Within WC, Li2BrCl in #123 is found to have a theoretical energy gap of 5.5 eV.
NaSrAs in #189 was studied in DFT-PBEsol, where its theoretical energy gap equals 0.9 eV.
Within HSE06@PBE, a (100)-oriented In2AlP2As surface in #44 (8.3 Å film) is found to have a theoretical energy gap of 2.1 eV.
a (11-20)-oriented Pb2PF surface in #166 (4.2 Å film) was studied in DFT (LDA), where its theoretical energy gap equals 1.0 eV.
Within PBE+D3(BJ), a (11-20)-oriented SrBiSbO6 surface in #149 (8.2 Å film) is found to have a theoretical energy gap of 0.9 eV.
A 2D sheet of Nb2MoWSe8 was studied in rev-vdW-DF2 (remark: doubtful: the cells may differ in a second way, such as a distortion that only some of them made, so their differences needn't come from the stated change), where its theoretical energy gap equals 0.0 eV.
Within DFT-PBE, the (100) surface of MoPtNi in Imm2 (5.4 Å film) is found to have a theoretical energy gap of 0.0 eV.
Within DFT-PBEsol, the (100) surface of MoSi2-type FeAl2 in I4/mmm (8.9 Å film) (remark: doubtful) is found to have a theoretical energy gap of 0.0 eV.
As measured, LaNbO4 (C2/c) has an optical gap of 4.35 eV (from a fit that allows for excitons, at an unstated temperature, by diffuse reflectance, on a powder). Within PBE0@PBE, a (001)-oriented scheelite lanthanum orthoniobate surface (5.7 Å film) is found to have a theoretical energy gap of 7.0 eV.
Within DFT-PBEsol, Ag2MgGeS4 in #40 is found to have a theoretical energy gap of 0.6 eV.
a (11-20)-oriented In2CS surface in #160 (5.7 Å film) was studied in DFT (LDA), where its theoretical energy gap equals 0.4 eV.
As measured, bulk CuInSe2 (chalcopyrite, I-42d) has a band gap of 1.02 eV (approximate). a (110)-oriented chalcopyrite copper indium selenide surface in #122 (6.1 Å film) was studied in DFT (LDA), where its theoretical energy gap equals 0.7 eV.